Compound, Space group, Case, Functional, Remark, Result, experiment
Sc3AlN4, P-43m, -, DFT-PBEsol, -, bulk modulus B 158 GPa, -
GaAlPSb, P3m1, -, DFT-r2SCAN, -, cell parameter a 4.110 Å; lattice parameter c 20.21 Å, -
Rb₂ZrCl₄Br₂, I4/m, "Ta_Zr center, 1/4 substitution", SCAN0, doubtful, theoretical max. energy gap near E_F 2.700 eV, "undoped Rb2ZrCl4Br2 (alloy, Fm-3m): optical gap 3.78 eV (optical band gap)"
LaAuZn₂In, I-4m2, "(100) surface, 6.5 Å thick film", r²SCAN+D4+SOC, -, work function Φ 3.59 eV, -
CsTlO2, R-3m, -, WC, -, theoretical energy band gap 1.07 eV, -
ScZrTiAl, P4/nmm, "V_Zr[0] center, 32-atom cell, chemical potentials of the pure elements", DFT (LDA), doubtful: it includes the strain energy of another functional's geometry, formation enthalpy 2.90 eV, -
CaMgF₄, C2/c, "(110) surface, 9.6 Å thick film", DFT-r2SCAN, -, electron affinity 0.62 eV, -
HfSn₄Se₁₀, P-3m1, "Te_Se center (site 3 of 5), 1/30 substitution", r²SCAN+D3(BJ), -, theoretical max. energy gap near E_F 0.672 eV; theoretical HOMO-LUMO gap 0.672 eV, -
SbBO3, -, "Zn substituting for Sb in a sheet, 1 in 6", DFT-HSE06, -, substitution energy E_sub 1.97 eV, -
In₅AlAs₆, Pm, "As_In[0] center (site 3 of 5), 24-atom cell, chemical potentials of the pure elements", DFT-r2SCAN, -, formation enthalpy 1.95 eV, -
hexagonal mercuric oxide, -, "Co_Hg center, 8.33% Co doping", SOGGA11-X, doubtful, theoretical max. energy gap near E_F 3.657 eV, "undoped HgO (montroydite, Pnma): band gap 1.9 eV"
K₄CdBi₂, R-3m, -, DFT-PBEsol, doubtful, hole effective mass (harmonic mean over directions) 1.252 mₑ, -